tantalum(V) chloride (TaCl₅) (C2/m) was studied in MS2, where its ΔEf equals -1.41 eV atom⁻¹. Experimentally, it has a formation enthalpy of -859 kJ/mol (monoclinic, 298 K). Pb2Nb2O3(SeO3)4 (C2/c) (on the r2SCAN structure) was studied in an optimally tuned hybrid with spin-orbit coupling, where its calculated minimum vertical gap between the valence and conduction bands equals 4.51 eV. ZrGeTe₄ (Cmc2₁) was studied in PBEsol, where its length of lattice vector a equals 3.958 Å, its cell parameter along the b axis equals 15.940 Å and its unit cell dimension c equals 10.903 Å. In experiments on ZrGeTe4 (Cmc21), a = 3.979, b = 15.93, c = 10.996 Å (150 K, diffraction, on the paper's own axes). Within r²SCAN+D3, gadolinium dicarbide (GdC₂) (I4/mmm) (remark: in its own antiferromagnetic order) is found to have a magnetization M of 0.00 μB per atom. CsVO3 (Pbcm) was studied in rVV10, where its calculated VBM–CBM gap equals 2.94 eV. As measured, it has an optical gap of 3.4 eV (approximate absorption edge). zircon-type lutetium vanadate (on the r2SCAN structure) was studied in LC-ωPBE, where its calculated minimum vertical gap between the valence and conduction bands equals 9.94 eV. Experiment gives it a band gap of 3.8 eV (single crystal). Within PBE, NbCo₃ (P6₃mc) is found to have a ΔEf of -0.11 eV atom⁻¹. Measurements on NbCo3 (phase not stated) find a formation enthalpy of -14.1 kcal/mol, or -0.153 eV/atom (298 K). CsCl-type CsI (Pm-3m) was studied in HSE06, where its maximum phonon frequency at Γ with the non-analytical term correction equals 81.1 cm^-1 and its zone-center LO phonon frequency equals 81.1 cm^-1. In the lab, it shows a zone-centre LO phonon of 85 cm⁻¹ (CsCl type, infrared reflectivity oscillator fit).